First-principles data

TaTiN₂ [P6₃/mmc, no. 194] by r²SCAN+rVV10, for the best-conducting or the mean polarisation (remark: above a zero of ε1 at 3.52 eV that is too damped to count) => energy of the lowest plasmon for the best-conducting or the mean polarisation 9.96 eV
Ge₂Mo₂N₅ [P6₃/mmc, no. 194] by anisotropic Eliashberg theory in r²SCAN => superconducting temperature by anisotropic Eliashberg theory in r2SCAN 0.4 K
NbTiDyCaO₄N₂ [Pm, no. 6] by r2SCAN => volume 12 Å³ per atom
NiAs-type barium oxide [P6₃/mmc, no. 194] by r2SCAN => lattice thermal conductivity in its best direction at 300 K by the Boltzmann equation in r2SCAN 4.99 W/(m K)
ZnCd₂Cu₄ [R-3, no. 148], element: Zn by r²SCAN, harmonic => root-mean-square displacement of Zn along one axis at 298 K by r2SCAN 0.121 Å
Al₂Ba₃Ge₃ [P-62m, no. 189] by vdW-DF3-opt2 => magnetic moment 0.0 μB per atom
TeSe₄ [Cc, no. 9] by r²SCAN+D4 => volume 33 Å³ per atom
Sc₇O₂N₅ [P-1, no. 2] by r2SCAN => least plasma energy over polarisations 4.68 eV, ratio of the second-greatest to the greatest of the three principal plasma energies 0.96, share of sunlight that a flat surface absorbs 44 %, transmittance of daylight through a film 10 nm thick 95 %, plasmonic quality −ε1/ε2 at 633 nm 0.54, reflectance at 633 nm 34 %
Mg₂CaP₂ [P6₃/mmc, no. 194] by r2SCAN => electronic permittivity by r2SCAN 7.04
Ir₂NiS₄ [Fd-3m, no. 227] by r2SCAN => magnetic moment 0.0 μB per atom
thoreaulite (Ta₂SnO₆) by HSEsol => magnetic moment 0.0 μB per atom
Nb₂CaO₄ [Pbcm, no. 57] by r2SCAN => bulk modulus 167 GPa
ZrVB₂O₆ [R-3, no. 148] by r2SCAN => bulk modulus 160 GPa
CrO2 [Pbcn] by r²SCAN+U => volume 9 Å³ per atom; vs lab value: CrO2 (P42/mnm): volume = 9.50 Å³/atom (diffraction)
ordered CuInSe₁.₅S₀.₅ [C2, no. 5] by r2SCAN => electron-phonon coupling λ with 0.05 holes per atom in r2SCAN 0.12, logarithmic mean energy of the phonons that couple with 0.05 holes per atom in r2SCAN 9.2 meV, superconducting temperature by anisotropic theory with 0.05 holes per atom in r2SCAN 0.0 K, superconducting temperature with 0.05 holes per atom in r2SCAN 0.0 K
wilkmanite (trinickel tetraselenide) [C2/m, no. 12], (001) facet by r²SCAN+rVV10 => work function 5.6 eV